Computed values

Pd₈InSn₂ (001) surface in Immm, No. 71, 18.2 Å slab by r²SCAN (remark: doubtful) -> density of states within about 0.2 eV of the Fermi level 0.325 states/eV per atom
WNi6Ga in P4/mmm by r²SCAN -> lattice constant a 3.572 Å, lattice constant c 7.120 Å, density 11.07 g/cm³, mean distance to the nearest neighbour 2.518 Å, mean distance from W to its 12 nearest neighbours 2.519 Å
CoCu₅Al₄ (010) surface in C2/m, No. 12, 7.9 Å slab by r²SCAN -> net moment 0.14 μB/atom
NiAgCu₂Al₆ in P3m1, No. 156 by BEEF-vdW -> density of states within about 0.4 eV of the Fermi level 0.269 states/eV per atom
ordered Cd₀.₇₅Mg₀.₁₂₅Zn₀.₁₂₅S in Pm, No. 6 by PET-OMat-S (machine-learned potential) -> shear modulus (Hill average) 18.90 GPa, Young's modulus (Hill average) 50.83 GPa, highest zone-centre vibration of the computed cell 345.1 cm⁻¹, energy of mixing from Cd3ZnS4 and Cd3MgS4 in the R3m structure 0.140 meV/atom, Poisson's ratio (Hill average) 0.345, longitudinal speed of sound in a polycrystal 4.338 km/s
Sr₂H₂BrI in P4mm, No. 99, substitutional S on the Br site, 1 out of 4 by r2SCAN+D3(BJ) -> net spin moment of the cell 1 μB, largest spin moment on one atom 0.680 μB
RhPt, (10-11) film, approximately 9 Å thick, {533} in cubic notation, with cobalt replacing the outermost platinum by GGA-PBEsol -> work function 4.94 eV
ordered In₁.₅Al₀.₅NP in Pm, No. 6 by r²SCAN -> lattice constant a 6.193 Å, lattice constant b 3.716 Å, lattice constant c 7.264 Å, density 4.618 g/cm³, mean distance to the nearest neighbour 2.151 Å, mean distance from P to its 4 nearest neighbours 2.503 Å
AlSbSe₄ in C2/m, No. 12, neutral Se vacancy (next to 2 Al and 1 Sb), 36 atoms per supercell, pure elements as reference by LDA (remark: doubtful: it includes the strain energy of another functional's geometry) -> defect formation energy 0.04 eV
Ti2N in P-31m by GGA-PBEsol -> volume 11.9 Å³/atom; vs measured: Ti2N (I41/amd): volume 12.58 Å³/atom (diffraction)
orthorhombic CaGe₂O₅, substitutional Zn on the Ge site (6-fold site), 1 out of 8 by r2SCANh -> computed widest gap near the Fermi level 2.978 eV, computed gap between filled and empty levels 0.627 eV, net spin moment of the cell 2 μB, largest spin moment on one atom 0.452 μB
Mg₂Pb₂SnS₅ (112̄0) surface in R3m, No. 160, 3.9 Å slab by HISS -> electron affinity 2.50 eV